SiO2 (space group P6222), +1.2% uniaxial strain along [0001]
functional: HSE06 hybrid DFT
cell volume per atom: 13.7 Å^3/atom
experiment: unstrained SiO2 (P6222): volume = 13.23 Å³/atom (diffraction)

Mg2MoO5 (space group Cmcm), at 15 GPa
functional: MACE-MPA-0 (machine-learned potential)
cell volume per atom: 11.2 Å^3/atom

Cs3SO4H (space group P-43m)
functional: SevenNet-l3i5 (machine-learned potential)
cell volume per atom: 24.4 Å^3/atom

Ga7AlP4As4 (space group R3m)
functional: DFT (PBEsol)
cell volume per atom: 21.4 Å^3/atom

AuSbO2 (space group R-3m), -2% isotropic strain within the (0001) plane
functional: SCAN
cell volume per atom: 16.8 Å^3/atom

MnW3Co8 (space group P-4m2)
functional: DFT (PBEsol)
cell volume per atom: 11.5 Å^3/atom

HfSn2PtS8 (space group P3m1)
functional: r²SCAN+rVV10
cell volume per atom: 21.9 Å^3/atom

SnPbCd6Se6Te2 (space group Pm)
functional: MACE-MPA-0 (machine-learned potential)
cell volume per atom: 26.1 Å^3/atom

Sc3NiGa3Ge2 (space group P-62m)
functional: HSE06 hybrid DFT
cell volume per atom: 16.8 Å^3/atom

carbon ditelluride (space group Cmce)
functional: r²SCAN+D3(BJ)
cell volume per atom: 34.2 Å^3/atom

C4H20B4Cl2N2O6 (space group P-1), at 0.5 GPa
functional: HSE06+D3
cell volume per atom: 9.1 Å^3/atom

C6H10N4O (space group P-1), at 1 GPa
functional: PET-OMAD-S+D3(BJ) (machine-learned potential)
cell volume per atom: 8.4 Å^3/atom
experiment: C6H10N4O (P-1) at ambient pressure: volume = 10.34 Å³/atom (123 K, diffraction)